{"formula": "2H-LiTaSe₂", "case": "carriers: electrons", "xc": "a model fitted to full electron-phonon transport (PBEsol, on bands fitted to HSE06's, with spin-orbit coupling)", "maximum n-type power factor (direction-averaged, from a model fitted to full matrix elements) [μW/(cm K²)]": 32}
{"formula": "PbSb2O6-type SrSb2O6", "sg": "P-31m", "xc": "HSE06", "theoretical band gap [eV]": 4.9, "lab value": "band gap 5.0 eV (powder, optical)"}
{"formula": "Zn(OH)I", "sg": "Cc", "xc": "r²SCAN+rVV10", "ΔHf [eV atom⁻¹]": -1.0}
{"formula": "orthorhombic rubidium hydride", "sg": "Cmcm", "xc": "DD-RSH-CAM with spin-orbit coupling", "theoretical band gap [eV]": 5.3, "lab value": "RbH (Fm-3m): optical gap 4.91 eV (at an unstated temperature, by optical transmission)"}
{"formula": "tetragonal ZnBeSe₂", "sg": "I4̄2d", "xc": "HSE06", "theoretical band gap [eV]": 3.6}
{"formula": "1T-ZrS2", "sg": "P-3m1", "xc": "r²SCAN+D4", "average electron effective mass [m₀]": 0.74}
{"formula": "tetragonal BaGe₃", "sg": "I4/mmm", "xc": "r²SCAN, for the best-conducting or the mean polarisation", "energy of the lowest-lying plasmon mode for the most conducting or the mean polarization [eV]": 12.55}
{"formula": "tetragonal YFeSi", "sg": "P4/nmm", "xc": "r²SCAN", "maximum on-site magnetic moment [Bohr magnetons]": 2.51, "absolute DOS spin polarization at EF [%]": 22}
{"formula": "orthorhombic LiMgVO₄", "sg": "Cmcm", "xc": "r²SCAN", "high-frequency dielectric constant": 3.26, "lowest zone-center optical phonon frequency [cm^-1]": 9, "ω_max(Γ) with LO–TO splitting [cm^-1]": 966, "wavenumber of the lowest infrared-active vibration [cm^-1]": 121, "static birefringence": 1.86}
{"formula": "triclinic In₇Ta₄F₂₄", "sg": "P1̄", "case": "wavelength: 633, thickness: 10", "xc": "r²SCAN+rVV10", "redness (a*)": -6, "b* (yellowness/blueness)": 8, "C* value in CIELAB colour space": 10, "solar absorptivity of a planar surface [%]": 62, "T_vis (daylight, 10 nm thick film) [%]": 80, "spectral bandwidth of optical hyperbolicity [eV]": 1.35}
{"formula": "triclinic BiBTeO₅", "sg": "P1", "xc": "r²SCAN+rVV10", "mass per unit volume [g/cm^3]": 6.29, "energy above the convex hull of competing phases [meV/atom]": 97, "cohesion energy [eV atom⁻¹]": 4.82}
{"formula": "hexagonal Zr₂InN", "sg": "P6₃/mmc", "xc": "r²SCAN+rVV10, for the best-conducting or the mean polarisation", "energy of the lowest-lying plasmon mode for the most conducting or the mean polarization [eV]": 14.56}
{"formula": "tetragonal Cs₂VOF₅", "sg": "I4mm", "case": "gap: HSE06, wavelength: 589, thickness: 500", "xc": "PBEsol with independent particles and HSE06's gap, at long wavelengths", "independent-particle refractive index in the long-wavelength limit": 1.63, "long-wavelength birefringence in the independent-particle approximation": 0.117}
{"formula": "orthorhombic Ca₄NiN₃", "sg": "Amm2", "xc": "r²SCAN+rVV10", "plasma frequency anisotropy ωp,max/ωp,mid": 5.2}
{"formula": "cubic KPb₃", "sg": "Pm3̄m", "xc": "r²SCAN", "ΔHf [eV atom⁻¹]": -0.1}
{"formula": "monoclinic ZrIBr", "sg": "P2₁/m", "case": "temperature: 300", "xc": "r²SCAN+rVV10", "maximum over directions of the lattice thermal conductivity (LTC) at 300 K using r²SCAN with a dispersion correction [W/mK]": 9.0, "lowest directional κL at 300 K (r2SCAN, phonon BTE) [W/mK]": 0.59, "ratio of the largest to the smallest principal lattice thermal conductivity at 300 K in r2SCAN with van der Waals interactions": 15.2, "κL (avg., isotopically pure, 300 K, r2SCAN-BTE) [W/mK]": 5.03, "mean relative phonon linewidth at 300 K (dispersion-corrected r2SCAN) [%]": 1.1, "ratio of coherence conductivity κc to total lattice thermal conductivity κL at 300 K (BTE with the r2SCAN functional) [%]": 1}
{"formula": "hexagonal LuPdAs", "sg": "P6₃mc", "xc": "r²SCAN", "ΔHf [eV atom⁻¹]": -1.2}
{"formula": "tetragonal Be₅Al₃B₄", "sg": "I4̄2m", "xc": "isotropic Eliashberg theory in r²SCAN", "isotropic Eliashberg Tc (r2SCAN) [K]": 0.0}
{"formula": "orthorhombic potassium metaaluminate", "sg": "Ima2", "xc": "r²SCAN+rVV10", "ΔHf [eV atom⁻¹]": -2.8, "lab value": "KAlO2 (Pbca): formation enthalpy -1141 kJ/mol (298 K)"}
{"formula": "tetragonal BaCu₆P₂", "sg": "P4/mmm", "xc": "r²SCAN", "ΔHf [eV atom⁻¹]": -0.4}
{"formula": "fluorite-type gold dialuminide", "case": "wavelength: 633, thickness: 10", "xc": "PBEsol", "redness (a*)": 13, "b* (yellowness/blueness)": -28, "C* value in CIELAB colour space": 31, "solar absorptivity of a planar surface [%]": 31, "T_vis (daylight, 10 nm thick film) [%]": 56, "spectral bandwidth of optical hyperbolicity [eV]": 0.00}
{"formula": "cubic NaTl₂ScF₆", "sg": "Fm3̄m", "xc": "r²SCAN", "ΔHf [eV atom⁻¹]": -3.1}
{"formula": "trigonal K₂Ge(IO₃)₆", "sg": "P3", "xc": "r²SCAN", "high-frequency dielectric constant": 3.13, "lowest zone-center optical phonon frequency [cm^-1]": 49, "ω_max(Γ) with LO–TO splitting [cm^-1]": 860, "average frequency of the IR-active modes [cm^-1]": 109}
{"formula": "orthorhombic NaMgAlF₆", "sg": "Imma", "xc": "r²SCAN", "remark": "without LO-TO splitting", "highest optical phonon frequency at Γ [cm^-1]": 654}
{"formula": "tetragonal YBiO₂Te", "sg": "I4mm", "xc": "r²SCAN", "ΔHf [eV atom⁻¹]": -2.1}
{"formula": "CdAlCl4", "sg": "P-1", "xc": "the Bethe-Salpeter equation (on r²SCAN's bands)", "BSE binding energy of the lowest singlet exciton [eV]": 1.004, "E(first bright exciton) − E(S1) [meV]": 0.000, "energy difference ΔE between the first non-dark singlet state and the lowest singlet state [meV]": 0.000, "first bright exciton's total oscillator strength [per nm³]": 2.47, "oscillator strength f of the lowest-energy bright exciton, maximized over light polarization [per nm³]": 7.4, "singlet–triplet energy gap ΔEST [meV]": 1220.8}
{"formula": "rhombohedral BaCdTi₂O₆", "sg": "R3", "xc": "HSE06", "theoretical band gap [eV]": 4.0}
{"formula": "monoclinic Li₂TiS₃", "sg": "C2/c", "xc": "r²SCAN", "net spin moment [Bohr magnetons per atom]": 0.0}
{"formula": "Li2ZnZrO4", "sg": "I-4m2", "xc": "TASK", "theoretical difference between the minimum direct gap and the fundamental gap with the TASK functional [eV]": 1.27}
{"formula": "tetragonal Hf₂PdSb₃", "sg": "P4̄m2", "xc": "r²SCAN", "mass per unit volume [g/cm^3]": 10.37, "energy above the convex hull of competing phases [meV/atom]": 91, "cohesion energy [eV atom⁻¹]": 4.61, "Fermi-level density of states [per eV per atom]": 0.45}
{"formula": "TaIBr2F6", "sg": "C2", "xc": "r²SCAN+D4", "volume [Å³/atom]": 24}
{"formula": "Li3Mg2Pd3Ge3", "sg": "P3m1", "case": "wavelength: 532, thickness: 10", "xc": "PBEsol", "redness (a*)": 7, "b* (yellowness/blueness)": 57, "C* value in CIELAB colour space": 57, "solar absorptivity of a planar surface [%]": 27, "T_vis (daylight, 10 nm thick film) [%]": 73, "spectral bandwidth of optical hyperbolicity [eV]": 0.00}